trigonal ZrTiNb2N4 [P3m1, No. 156]; r²SCAN; calculated band gap: 0.00 eV
BaMgGa3, (100) film, about 14 Å thick, with Sn for the outermost Ga; HISS; calculated band gap: 0.00 eV
tetragonal Sc5FeZn4 [P4/mmm, No. 123], (110) surface plane, film thickness 6.8 Å; HSE; calculated band gap: 0.00 eV
monoclinic K2MoO2S2 [C2/c, No. 15], (001) surface plane, film thickness 12.3 Å; r²SCAN; calculated band gap: 2.52 eV
orthorhombic TiGe [Cmcm, No. 63], (001) surface plane, film thickness 5.5 Å; r²SCAN; calculated band gap: 0.00 eV
trigonal RbKCd2As2 [P-3m1, No. 164], (11-20) surface plane, film thickness 6.8 Å; HISS; calculated band gap: 1.17 eV
frankdicksonite (BaF2), (110) surface plane, film thickness 8.7 Å; HISS+SOC; calculated band gap: 8.21 eV; vs experiment: bulk BaF2 (Fm-3m): band gap = 10.6 eV (probably a direct gap, at 298 K, by two-photon absorption)
rhombohedral FePt3Ni3 [R3m, No. 160], (11-20) surface plane, film thickness 4.0 Å; GGA-PBEsol; calculated band gap: 0.00 eV